{"compound": "intermetallic TbAl4", "space_group": "Imma, orthorhombic", "system": "(001) biaxial strain, ε = -1%", "experiment": "unstrained TbAl4 (phase not stated): density = 4.661 g/cm³ (X-ray density)", "method": "DFT-PBEsol", "lattice constant a [Å]": 4.350, "lattice constant b [Å]": 6.098, "lattice constant c [Å]": 13.69, "density [g/cm³]": 4.882, "mean distance to the nearest neighbour [Å]": 2.747, "shortest distance from Al to its first shell of neighbours [Å]": 2.597}
{"compound": "In2Ga5As7", "space_group": "R3m", "system": "+2% biaxial strain in the (0001) plane", "method": "DFT-PBE", "lattice constant a [Å]": 4.240, "lattice constant c [Å]": 70.70, "density [g/cm³]": 4.990, "mean distance to the nearest neighbour [Å]": 2.522, "shortest distance from Ga to its first shell of neighbours [Å]": 2.485, "longest distance from Ga to its first shell of neighbours [Å]": 2.566}
{"compound": "intermetallic Pt3Pd", "space_group": "Cmmm, orthorhombic", "method": "DFT-PBEsol", "lattice constant a [Å]": 5.534, "lattice constant b [Å]": 7.800, "lattice constant c [Å]": 2.753, "density [g/cm³]": 19.33, "mean distance to the nearest neighbour [Å]": 2.753}
{"compound": "clinopyroxene magnesium metagermanate", "system": "3 GPa", "experiment": "MgGeO3 (C2/c): a = 9.604, b = 8.937, c = 5.16 Å (298 K, X-ray powder diffraction, on the paper's own axes); MgGeO3 (ilmenite, R-3) at ambient pressure: density = 4.97 g/cm³", "method": "DFT-PBE", "lattice constant a [Å]": 9.661, "lattice constant b [Å]": 8.986, "lattice constant c [Å]": 5.205, "density [g/cm³]": 4.336, "mean distance to the nearest neighbour [Å]": 1.823, "shortest distance from Mg to its first shell of neighbours [Å]": 2.031}
{"compound": "GeSbScSe2Te2", "space_group": "I-4m2, tetragonal", "system": "+1.2% strain applied along the [001] axis", "method": "DFT (r2SCAN)", "lattice constant a [Å]": 5.763, "lattice constant c [Å]": 11.95, "density [g/cm³]": 5.462, "mean distance to the nearest neighbour [Å]": 2.832, "shortest distance from Se to its first shell of neighbours [Å]": 2.759, "longest distance from Se to its first shell of neighbours [Å]": 2.890}
{"compound": "orthorhombic calcium hafnate", "system": "(100) biaxial strain, ε = +1%", "experiment": "CaHfO3 (Pnma): a = 5.733, b = 7.98, c = 5.57 Å (powder, X-ray diffraction, on the paper's own axes)", "method": "DFT (LDA)", "lattice constant a [Å]": 5.623, "lattice constant b [Å]": 7.928, "lattice constant c [Å]": 5.528, "density [g/cm³]": 7.185, "mean distance to the nearest neighbour [Å]": 2.112, "shortest distance from Hf to its first shell of neighbours [Å]": 2.057}
{"compound": "MnSnTa2O8", "space_group": "C2/m", "experiment": "MnSnTa2O8 (wodginite, C2/c): density = 7.69 g/cm³ (single crystal, natural mineral)", "method": "DFT-PBEsol", "lattice constant a [Å]": 8.794, "lattice constant b [Å]": 5.936, "lattice constant c [Å]": 6.612, "density [g/cm³]": 6.392, "mean distance to the nearest neighbour [Å]": 1.878, "β of the conventional cell [°]": 92.70}
{"compound": "CNbSiTa", "space_group": "R3m, rhombohedral", "method": "DFT-PBE", "lattice constant a [Å]": 3.160, "lattice constant c [Å]": 19.70, "density [g/cm³]": 9.175, "mean distance to the nearest neighbour [Å]": 2.326}
{"compound": "Al2As2InSb", "space_group": "Imm2, orthorhombic", "system": "-0.8% strain applied along the [010] axis", "method": "DFT-PBEsol", "lattice constant a [Å]": 4.202, "lattice constant b [Å]": 12.57, "lattice constant c [Å]": 5.963, "density [g/cm³]": 4.642, "mean distance to the nearest neighbour [Å]": 2.518, "shortest distance from As to its first shell of neighbours [Å]": 2.458}
{"compound": "NdTbCo2O6 (neodymium terbium cobalt oxide)", "space_group": "Pmc21, orthorhombic", "method": "PBE+U", "lattice constant a [Å]": 7.671, "lattice constant b [Å]": 5.281, "lattice constant c [Å]": 5.602}
{"compound": "beta-gallium oxide", "system": "(010) biaxial strain, ε = -1.5%", "experiment": "Ga2O3 (C2/m): a = 12.226, b = 3.039, c = 5.808 Å (295 K, powder X-ray diffraction, on the paper's own axes); unstrained Ga2O3 (β, C2/m): density = 5.88 g/cm³ (X-ray density)", "method": "DFT-PBEsol", "lattice constant a [Å]": 12.10, "lattice constant b [Å]": 3.079, "lattice constant c [Å]": 5.727, "density [g/cm³]": 6.008, "mean distance to the nearest neighbour [Å]": 1.854, "shortest distance from Ga to its first shell of neighbours [Å]": 1.825}
{"compound": "CO4Si", "space_group": "Cmmm, orthorhombic", "system": "15 GPa", "method": "DFT (LDA)", "lattice constant a [Å]": 5.645, "lattice constant b [Å]": 5.590, "density [g/cm³]": 4.454, "change in volume [%]": -7.719}
{"compound": "ZrPtS2Se2", "space_group": "P-3m1", "method": "PBE+D3(BJ)", "lattice constant a [Å]": 3.660, "lattice constant c [Å]": 21.71, "density [g/cm³]": 6.704, "mean distance to the nearest neighbour [Å]": 2.533, "shortest distance from Se to its first shell of neighbours [Å]": 2.490, "longest distance from Se to its first shell of neighbours [Å]": 2.675}
{"compound": "TbMn6Sn4Ge2 (terbium manganese tin germanide)", "space_group": "P6/mmm, hexagonal", "method": "DFT-PBE", "lattice constant a [Å]": 5.347, "lattice constant c [Å]": 8.722}
{"compound": "Nb3AlC2 (niobium aluminum carbide)", "space_group": "P63/mmc, hexagonal", "system": "(0001) biaxial strain, ε = +1%", "method": "DFT (r2SCAN)", "lattice constant a [Å]": 3.147, "lattice constant c [Å]": 19.05, "density [g/cm³]": 6.701, "mean distance to the nearest neighbour [Å]": 2.312, "shortest distance from C to its first shell of neighbours [Å]": 2.188, "longest distance from C to its first shell of neighbours [Å]": 2.244}
{"compound": "Fe3NiB4 (iron nickel boride)", "space_group": "Cm, monoclinic", "system": "-1% strain applied along the [100] axis", "method": "DFT-PBE", "lattice constant a [Å]": 5.708, "lattice constant b [Å]": 5.997, "lattice constant c [Å]": 3.967, "density [g/cm³]": 7.058, "mean distance to the nearest neighbour [Å]": 1.966, "shortest distance from Ni to its first shell of neighbours [Å]": 2.119}
{"compound": "skutterudite LaP12Ru4", "system": "(111) biaxial strain, ε = -1.6%", "experiment": "unstrained LaP12Ru4 (Im-3): a = 8.06 Å (powder)", "method": "DFT (r2SCAN)", "lattice constant a [Å]": 8.019, "density [g/cm³]": 5.894, "mean distance to the nearest neighbour [Å]": 2.332, "shortest distance from P to its first shell of neighbours [Å]": 2.266, "longest distance from P to its first shell of neighbours [Å]": 2.363, "strain normal to the (111) plane [%]": 0.989}
{"compound": "S2TeZn3", "space_group": "P3m1, trigonal", "method": "DFT (LDA)", "lattice constant a [Å]": 3.918, "lattice constant c [Å]": 9.621, "density [g/cm³]": 5.034, "mean distance to the nearest neighbour [Å]": 2.341}
{"compound": "In2GaN3 (indium gallium nitride)", "space_group": "P-3m1, trigonal", "method": "DFT (LDA)", "lattice constant a [Å]": 3.163, "lattice constant c [Å]": 7.781, "density [g/cm³]": 8.410, "mean distance to the nearest neighbour [Å]": 2.216, "shortest distance from Ga to its first shell of neighbours [Å]": 2.157, "longest distance from Ga to its first shell of neighbours [Å]": 2.157}
{"compound": "intermetallic Pd2Ag", "space_group": "Cmcm, orthorhombic", "system": "8 GPa", "method": "DFT-PBEsol", "lattice constant a [Å]": 3.913, "lattice constant c [Å]": 3.824, "density [g/cm³]": 12.20, "mean distance to the nearest neighbour [Å]": 2.719, "mean distance from the Ag site to its 12 nearest neighbours [Å]": 2.742}
{"compound": "HfSnO4", "space_group": "I41/a", "system": "at 12 GPa", "method": "DFT (r2SCAN)", "lattice constant a [Å]": 4.989, "lattice constant c [Å]": 10.28, "density [g/cm³]": 9.374, "mean distance to the nearest neighbour [Å]": 1.990, "shortest distance from Sn to its first shell of neighbours [Å]": 1.969, "longest distance from Sn to its first shell of neighbours [Å]": 1.969}
{"compound": "otavite (cadmium carbonate)", "space_group": "R-3c, rhombohedral", "system": "(0001) biaxial strain, ε = +4.5%", "experiment": "unstrained CdCO3 (R-3c): a = 4.92, c = 16.295 Å (powder XRD); unstrained CdCO3 (otavite, R-3c): density = 5.03 g/cm³ (calculated from X-ray cell)", "method": "DFT-PBEsol", "lattice constant a [Å]": 5.183, "lattice constant c [Å]": 15.13, "density [g/cm³]": 4.880, "mean distance to the nearest neighbour [Å]": 1.509, "shortest distance from C to its first shell of neighbours [Å]": 1.300, "longest distance from C to its first shell of neighbours [Å]": 1.300}
{"compound": "intermetallic Eu4PdGa12", "space_group": "Im-3m, cubic", "method": "PBE+U", "lattice constant a [Å]": 8.920}
{"compound": "Pb3MnV2O9", "space_group": "Cmcm", "method": "PBE+U", "lattice constant a [Å]": 5.786, "lattice constant b [Å]": 10.03, "lattice constant c [Å]": 14.31}
{"compound": "intermetallic FePd3Cu3Al", "space_group": "P-4m2, tetragonal", "system": "(001) biaxial strain, ε = +1.6%", "method": "DFT-PBEsol", "lattice constant a [Å]": 3.754, "lattice constant c [Å]": 7.444, "density [g/cm³]": 9.385, "mean distance to the nearest neighbour [Å]": 2.615, "shortest distance from Fe to its first shell of neighbours [Å]": 2.654, "longest distance from Fe to its first shell of neighbours [Å]": 2.698}
{"compound": "ScInO3", "space_group": "R32", "system": "at 8 GPa", "method": "DFT-PBEsol", "lattice constant a [Å]": 5.351, "lattice constant c [Å]": 14.17, "density [g/cm³]": 5.892, "mean distance to the nearest neighbour [Å]": 2.067, "mean distance from the In site to its 6 nearest neighbours [Å]": 2.167}
{"compound": "Be2GeLiSi", "space_group": "P4/nmm, tetragonal", "system": "(001) biaxial strain, ε = -1.5%", "method": "DFT-PBE", "lattice constant a [Å]": 3.698, "lattice constant c [Å]": 10.18, "density [g/cm³]": 2.999, "mean distance to the nearest neighbour [Å]": 2.368, "shortest distance from Be to its first shell of neighbours [Å]": 2.197, "longest distance from Be to its first shell of neighbours [Å]": 2.382}
{"compound": "B2 RuSc", "space_group": "Pm-3m, cubic", "system": "4 GPa", "experiment": "RuSc (B2, Pm-3m) at ambient pressure: density = 7.4 g/cm³; RuSc (CsCl type, Pm-3m) at ambient pressure: a = 3.203 Å", "method": "DFT-PBEsol", "lattice constant a [Å]": 3.144, "density [g/cm³]": 7.806, "mean distance to the nearest neighbour [Å]": 2.722, "shortest distance from Ru to its first shell of neighbours [Å]": 2.722, "longest distance from Ru to its first shell of neighbours [Å]": 2.722, "change in volume [%]": -2.390}
{"compound": "ScGe2SbTe5", "space_group": "P3m1", "system": "+2% biaxial strain in the (0001) plane", "method": "rev-vdW-DF2", "lattice constant a [Å]": 4.299, "lattice constant c [Å]": 16.78, "density [g/cm³]": 5.873, "mean distance to the nearest neighbour [Å]": 2.953, "shortest distance from Sc to its first shell of neighbours [Å]": 2.905, "longest distance from Sc to its first shell of neighbours [Å]": 3.036}
{"compound": "AlAsInP", "space_group": "P3m1, trigonal", "method": "DFT-PBEsol", "lattice constant a [Å]": 4.063, "lattice constant c [Å]": 6.722, "density [g/cm³]": 4.281, "mean distance to the nearest neighbour [Å]": 2.472}
{"compound": "Na3Li3Cl4I2", "space_group": "P2/m", "system": "+3% biaxial strain in the (100) plane", "method": "DFT-PBEsol", "lattice constant a [Å]": 6.796, "lattice constant b [Å]": 4.116, "lattice constant c [Å]": 9.982, "density [g/cm³]": 2.887, "mean distance to the nearest neighbour [Å]": 2.705, "shortest distance from Cl to its first shell of neighbours [Å]": 2.570}
{"compound": "C2Ge2Si3Sn", "space_group": "Pm, monoclinic", "system": "(010) biaxial strain, ε = -1.6%", "method": "DFT (r2SCAN)", "lattice constant a [Å]": 5.017, "lattice constant b [Å]": 3.622, "lattice constant c [Å]": 7.132, "density [g/cm³]": 4.770, "mean distance to the nearest neighbour [Å]": 2.028, "shortest distance from Sn to its first shell of neighbours [Å]": 2.212}